{"compound": "Li4CdN2", "space_group": "C2/m, No. 12", "method": "MN15-L", "strong-absorption onset (α = 10 μm⁻¹) [eV]": 2.171, "reflectance (589 nm) [%]": 29.35, "refractive index at a wavelength of 589 nm": 3.313, "extinction coefficient at 589 nm": 0.395, "refractive index at a wavelength of 193 nm": 1.369, "extinction coefficient at 193 nm": 1.136}
{"compound": "Ta4IrMg3", "space_group": "Pmmm, No. 47", "method": "DFT (r2SCAN)", "cell volume per atom [Å^3/atom]": 17.5}
{"compound": "cubic strontium titanium oxide", "system": "+2.4% biaxial strain in (111), no Poisson relaxation", "method": "DFT-PBEsol", "lowest Γ-point phonon frequency excluding acoustic modes (imaginary reported as negative) [cm-1]": -180.8, "mean electronic dielectric constant ε∞": 6.410, "orientationally averaged refractive index in the long-wavelength limit": 2.532, "optical birefringence (extraordinary minus ordinary)": -0.016, "measured": "unstrained SrTiO3 (Pm-3m): refractive index 2.49 (average index); unstrained SrTiO3 (cubic perovskite, Pm-3m): electronic permittivity 5.1 (single crystal, ellipsometry); unstrained SrTiO3 (phase not stated): size of the birefringence 0.0024 (single crystal, fully 18O-substituted, approximate low-temperature maximum, under 1.40 kV/cm along [110], rotating analyzer)"}
{"compound": "In4PSb3", "space_group": "I222", "method": "PET-OMat-S (machine-learned potential)", "remark": "without LO-TO splitting", "highest-frequency Γ mode without LO–TO splitting [cm-1]": 195}
{"compound": "Sr3Hg2P4", "space_group": "C2/m, No. 12", "system": "constrained to the Sr3Zn2P4 lattice", "method": "SOGGA", "calculated band gap [eV]": 0.00}
{"compound": "C7H3F2N", "space_group": "P21/m, No. 11", "method": "HSE06+BSE", "EB of the lowest-lying direct exciton [eV]": 1.786, "E_opt (first bright exciton) [eV]": 2.711, "BSE refractive index at 589 nm": 1.813}
{"compound": "Mn3Ge", "space_group": "Pm-3m, No. 221", "system": "under uniaxial strain of -3% in the [001] direction", "method": "DFT (r2SCAN)", "calculated band gap [eV]": 0.00, "measured": "unstrained Mn3Ge (phase not stated): band gap 0 eV (a metal, no gap)"}
{"compound": "Ti2Co4GaAl", "space_group": "P4/mmm, No. 123", "system": "P4/mmm-ordered, unlike-pair fraction 67%", "method": "PBEsol+DMFT", "calculated band gap [eV]": 0.00}
{"compound": "HfTa2C", "space_group": "Cmcm, No. 63", "method": "DFT (r2SCAN)", "theoretical density [g/cc]": 14.41, "mean nearest-neighbour (NN) spacing [angstrom]": 2.181, "a-axis length [angstrom]": 4.669, "cell parameter along the b axis [angstrom]": 8.884, "unit-cell edge length c [angstrom]": 6.137}
{"compound": "SnPtO4", "space_group": "P2/m, No. 10", "method": "MS-B86bl", "remark": "doubtful: the gap is so narrow that the bands may be inverted", "CBM effective mass [m_0]": 1.70}
{"compound": "Co3Zn2", "space_group": "P4/mmm, No. 123", "method": "MACE-MPA-0 (machine-learned potential)", "single-crystal elastic constant C44 [GPa]": 104.2, "νH": 0.326, "longitudinal sound speed in the polycrystalline material [km s⁻¹]": 5.181, "aggregate shear-wave velocity VS [km s⁻¹]": 2.635, "elastic Debye temperature θD [K]": 384.2}
{"compound": "K5AuBi2", "space_group": "R-3m", "method": "rSCAN", "calculated band gap [eV]": 0.67}